Simulation summary

Task: estimate the DFT-r2SCAN result for orthorhombic K2NbTe8Zr11 in Cmmm.
Answer: volume 28.7 Å³ per atom

Q: What does LDA (rigid bands) give for the Br/Si3/CH3 slab with electron doping of 12×10¹² cm⁻²?
A: The Stark shift of the gap is 25 meV, the gate voltage is 0.613 V and the capacitance-equivalent thickness is 1.48 nm.

Q: What does r²SCAN+rVV10 give for KYTiO4 in P-421m?
A: The density is 4.27 g/cm³, the energy above competing phases is -18 meV/atom and the cohesive energy is 6.43 eV/atom.

Task: estimate the DFT-r2SCAN result for hexagonal Ba5CuNiPd3 in P63mc.
Answer: volume 30.2 Å³ per atom

Task: estimate the DFT-r2SCAN result for brown phase BaCuNd2O5 (remark: 4f moments left out; the magnetic order is undecided).
Answer: largest atomic moment 0.61 μB, magnetisation 0.09 T and lead of parallel spins over the best other order 0.0 meV per magnetic atom

Q: What does Tsu-Esaki tunnelling with the PBEsol/HSE06 barrier and PBEsol band mass give for WC on 2.6 nm HfO2 and 0.5 nm SiO2, oxygen plane with 2 C?
A: The log10 of the gate leakage is -6.20 A/cm².

Q: What does DFT-r2SCAN give for orthorhombic molybdenum hemicarbide?
A: The formation energy is -0.14 eV per atom.
Experimentally, it has a formation enthalpy of -52.3 kJ/mol, or -0.181 eV/atom (orthorhombic, 298 K).

Q: What does r²SCAN+rVV10 give for trigonal Cd2EuSb2 in P-3m1 (remark: the magnetic order is undecided)?
A: The largest atomic moment is 6.90 μB, the magnetisation is 0.56 T, the size of the spin polarisation at Fermi level is 70 % and the lead of parallel spins over the best other order is 2 meV per magnetic atom.
In experiments on it, the saturation moment per atom is 1.4 μB (trigonal, single crystal, in a saturating field, 2 K, isothermal magnetisation).

Q: What does RPBE give for Pt/Rh(111) (ε = +1%, T = 350 °C, p = 100 Pa) (remark: counted from water less hydrogen)?
A: The energy of adsorbed O is 1.95 eV.

Q: What does a hybrid's calculation of manganese's light (HSE06 ΔSCF on r²SCAN+U's structure, scaled to measurement) give for rhombohedral InMg2NbO6 in R3 (ion: Mn4+)?
A: The energy of Mn⁴⁺'s ²E line is 1.87 eV.

Task: estimate the DFT-r2SCAN result for interstitial He in trigonal Al3CuNi in P3m1.
Answer: binding energy of one added He atom -1.64 eV, volume that one added He atom takes up 4.2 Å³ and change of the cell's net moment with one He atom added 0.00 μB

Q: What does DFT-r2SCAN give for BN: monolayer hexagonal BN with 1 C, 1 O and 1 H added, and 1 B and 2 N removed, structure 36d8c9?
A: The energy from the start is -2.88 eV.